First-principles data

1. Heusler TiPd2In: PBEsol+DMFT largest paramagnetic-state d-shell local moment at long times 0.279 Bohr magnetons, largest unscreened (instantaneous) d-shell local moment 1.617 Bohr magnetons, quasiparticle mass enhancement 1.224
2. BaYF5 (space group P4/mmm), -2.25% biaxial strain in the (001) plane: GGA-PBEsol (remark: without LO-TO splitting) highest optical phonon frequency at Γ 430 cm^-1
3. ordered In0.2Ga0.4Al0.4Sb (space group #8): r²SCAN0 calculated direct band gap 1.901 eV
4. RhBiSe (space group #198), pressurized to 10 GPa: HSE calculated direct band gap 1.147 eV
5. Sc4Co (space group I4/m), +1% biaxial strain in the (100) plane, other dimensions held: r²SCAN (remark: without LO-TO splitting) highest optical phonon frequency at Γ 231 cm^-1
6. Cs2Rb2Li2BiSb (space group #6): HSE calculated Eg 1.22 eV
7. Sr3Cu2O5 (space group Immm): vdW-DF2 mean atomic volume 15.2 Å³/atom
8. ordered CdS0.4Se0.2Te0.4 (space group #12): MACE-MPA-0 (machine-learned potential) Voigt–Reuss–Hill shear modulus 18.40 GPa, E_Hill 47.95 GPa, Poisson's ratio (Hill) 0.303, longitudinal sound speed in the polycrystalline material 3.186 km s⁻¹, polycrystalline shear wave velocity 1.693 km s⁻¹, θD from elastic constants 193.0 K
9. ordered Mg0.5Hg0.5O (space group #166), pressurized to 16 GPa: GGA-PBEsol calculated Eg 1.46 eV
10. Y3CuZn2 (space group P4/mmm): r²SCAN E_form -0.35 eV per atom
11. AgAl (space group #51): HSE calculated Eg 0.00 eV
12. Ti3NbMoAl3 (space group #99): HSE mean atomic volume 16.1 Å³/atom
13. VMn2Ga (space group I4/mmm): GGA-PBEsol (remark: doubtful) mean atomic volume 11.8 Å³/atom [observed: VMn2Ga (Fm-3m): volume 14.15 Å³/atom (diffraction)]
14. In2Ga2NSb3 (space group #156), [11-20]–[0001] shear strain: +3.6%: r²SCAN lowest ω_opt(Γ) (< 0 if imaginary) 28.41 cm^-1
15. Ta4NiCo (space group #97), uniaxial [001] strain of +1%: BEEF-vdW density of states within about 0.2 eV of the Fermi energy 0.969 states/eV per atom, strain energy Es 1.459 meV per atom, uniaxial tensile stress (negative in compression) 3.033 GPa
16. Ni5PdCu2 (space group #139): EAM (force field) C44 98.61 GPa, Poisson's ratio (Hill) 0.306, longitudinal sound speed in the polycrystalline material 5.083 km s⁻¹, polycrystalline shear wave velocity 2.686 km s⁻¹, θD from elastic constants 394.0 K
17. zincblende boron phosphide (space group #216), (111) biaxial strain, ε = -3.6%: DD-RSH-CAM calculated Eg 1.56 eV [observed: unstrained BP (F-43m): band gap 2.1 eV]
18. ordered ScNbSn0.75Ge0.25 (space group #107): GGA-PBEsol mean atomic volume 20.4 Å³/atom
19. dimanganese nitride (space group #194), pressurized to 4 GPa: HISS calculated Eg 0.00 eV
20. Cd2ZrO4 (space group Pbam): GGA-PBEsol E_form -2.06 eV per atom
21. CuAsSe (space group #62): r²SCAN+rVV10 density of states within about 0.4 eV of the Fermi energy 0.129 states/eV per atom
22. MgTi5 (space group P-6m2), at 5 GPa: GGA-PBEsol density of states within about 0.2 eV of the Fermi energy 0.990 states/eV per atom
23. RuNiZnGa (space group F-43m): GGA-PBEsol calculated Eg 0.00 eV
24. In4Al2As3Sb3 (space group #156): PET-MAD-S 1.6 (machine-learned potential) E_form -0.30 eV per atom
25. ScTlGeI6 (space group #149): r²SCAN calculated direct band gap 2.427 eV
26. L12 TaCo3 (space group #221), (111) biaxial strain, ε = +2.4%: EAM (force field) (remark: without LO-TO splitting) highest optical phonon frequency at Γ 275 cm^-1
27. AlB2-type tantalum diboride (space group #191): AM05 mean atomic volume 9.0 Å³/atom [observed: volume 8.90 Å³/atom (diffraction)]
28. MgHgTe2 (space group P-4m2), +0.5% biaxial strain in the (001) plane: HSE (remark: without LO-TO splitting) highest optical phonon frequency at Γ 248 cm^-1
29. LiZrPtTl (space group #216): r²SCAN mean atomic volume 17.6 Å³/atom
30. ordered AlSi0.25Ge0.75P (space group #8): GLLB-SC calculated Eg 1.19 eV
31. CdAlSbSe (space group #160), (0001) biaxial strain, ε = -1%: HSE (0001) out-of-plane strain 0.623 %
32. ordered Mg0.75Zn0.25O (space group #12), pressurized to 1.5 GPa: GGA-PBEsol lowest ω_opt(Γ) (< 0 if imaginary) 155.7 cm^-1, mean κ_lat (T = 300 K) 14.64 W m-1 K-1, κl,avg (300 K, no isotope scattering) 15.25 W m-1 K-1